Simulation summary

- rock-salt BaSe, r2SCAN+rVV10 optimized structure: mBJ calculated electronic band gap 2.88 eV; vs experiment: band gap 3.6 eV
- zincospiroffite (Zn2Te3O8): r2SCAN+D4 mean atomic volume 14.5 Å³/atom; vs experiment: volume 14.82 Å³/atom (diffraction)
- orthorhombic Cs4GeP4Se12 (space group No. 29): DFT (PBE) (remark: it relaxed far from the starting structure) mean atomic volume 36.4 Å³/atom; vs experiment: volume 32.01 Å³/atom (293 K, diffraction)
- B1 NbC: HSEsol rigidity modulus μ of the isotropic aggregate 241 GPa, isotropic modulus of elasticity E 587 GPa, isotropic Poisson ratio ν 0.216, C11 775 GPa, C12 130 GPa, C13 130 GPa; vs experiment: shear modulus 188 GPa (B1, 300 K), Young's modulus 580 GPa, Poisson's ratio 0.229, C11 620 GPa (rock salt, single crystal), C12 200 GPa (rock salt, single crystal)
- Na7Co2O6 (space group C2/c): vdW-DF2 mean atomic volume 14.8 Å³/atom; vs experiment: volume 14.47 Å³/atom (diffraction)
- Ca3ZrSi2O9 (space group P21/c): r2SCAN+D3 unit cell dimension a 7.351 angstrom, length of lattice vector b 10.137 angstrom, unit-cell edge length c 10.388 angstrom, lattice parameter β 91.06 degrees
- monoclinic ZnCs2Ge3S8 (space group No. 14): HSE06 hybrid DFT (remark: it relaxed far from the starting structure) calculated electronic band gap 3.41 eV; vs experiment: ZnCs2Ge3S8 (phase not stated): band gap 3.32 eV
- orthorhombic LuSi (space group No. 63): DFT-LDA enthalpy of formation -0.88 eV/atom